When a Bi-on-Ta substitution in trigonal TaSnSe4 (P-3m1, No. 164) (sublattice concentration 1/4) is calculated with LDA (remark: doubtful: it includes the strain energy of another functional's geometry), the substitution energy is 1.11 eV. When the tetragonal ordered CdS0.5Se0.5 (100) surface (P4/nmm, No. 129) (10.0 Å thick film) is calculated with LDA (remark: doubtful: it includes the strain energy of another functional's geometry), the surface energy γ is 0.70 J/m². When monoclinic Tl3NSe2S (Cm, No. 8) is calculated with r2SCAN (remark: doubtful: it includes the strain energy of another functional's geometry), the formation energy is 0.04 eV atom⁻¹. When tetragonal ordered W0.5Mo0.5O3 (P4/n, No. 85) is calculated with PBEsol, the lattice parameter along the a axis is 5.195 angstrom and the cell parameter along the c axis is 7.958 angstrom. We ran SevenNet-l3i5 (machine-learned potential) on 1T-Li2MnO2 and found that its volume is 9.6 Å^3/atom. As measured, it has a volume of 9.38 Å³/atom (diffraction). When a (010) slab of orthorhombic Ta2O5 (tantalum pentoxide) (Cmmm, No. 65) (19.7 Å thick film) is calculated with HSE06@PBE, the theoretical minimum direct energy gap is 3.885 eV. In experiments on bulk Ta2O5 (Amm2), the band gap is 4.0 eV (powder, diffuse reflectance). When the (110) surface of Na2PtH6 (Fm-3m) (5.1 Å film) is calculated with r2SCAN, the surface energy γ is 0.30 J/m². When In3Al3P3Sb2As (Pmm2) is calculated with r2SCAN, the K_0 is 64 GPa.